r2SCAN+rVV10 predicts that the (10-1) facet of ordered Hf<sub>0.875</sub>Ti<sub>0.125</sub>O<sub>2</sub> (P1) has a γ<sub>surf</sub> of 1.61 J/m^2.
r2SCAN gives Ca2Nb3O8 (C2/m) a largest site-resolved magnetic moment of 0.33 μ_B, a net magnetization of 0.00 T and an energy change from FM to the most stable non-FM ordering of -41 meV per magnetic atom.
an optimally tuned hybrid with spin-orbit coupling gives Sr2ZnN2 (I4/mmm) a calculated bandgap energy of 1.81 eV.
r2SCAN gives a neutral vacancy on the lanthanum sublattice (V<sub>La</sub>) in La<sub>2</sub>GeS<sub>5</sub> (P2<sub>1</sub>/c) (La-rich) a formation energy of 8.47 eV.
HSE06 gives In<sub>2</sub>Zn<sub>5</sub>Ba<sub>3</sub>O<sub>11</sub> (F-43m) an average volume per atom of 14.2 Å3/atom. In experiments on it, the volume is 14.19 Å³/atom (diffraction).
r2SCAN predicts that a neutral vacancy on the oxygen sublattice (V<sub>O</sub>) in SnHfO<sub>4</sub> (P2/c) (O-rich) has a formation energy of 4.82 eV.
r2SCAN gives TiV2B (Cmcm) (no spin) a density of 5.47 g/cm3, an energy of cohesion of 5.44 eV per atom and a Fermi-level density of states of 0.835 per eV per atom.
r2SCAN predicts that Au<sub>2</sub>LaSi<sub>2</sub> (I4/mmm) has a magnetization M of 0.00 Bohr magnetons per atom.
r2SCAN predicts that Rh<sub>2</sub>Ac<sub>3</sub> (R-3) has a bulk modulus K of 51 GPa.
r2SCAN gives Ag<sub>4</sub>Ba<sub>3</sub>As<sub>4</sub> (Immm) a ΔE<sub>f</sub> of -0.75 eV per atom.
r2SCAN+U predicts that MoNa<sub>3</sub>O<sub>4</sub> (P-1) has an average volume per atom of 12.0 Å3/atom.
r2SCAN gives the (11-20) facet of SnZrCu<sub>2</sub> (P6<sub>3</sub>/mmc) a γ<sub>surf</sub> of 1.46 J/m^2.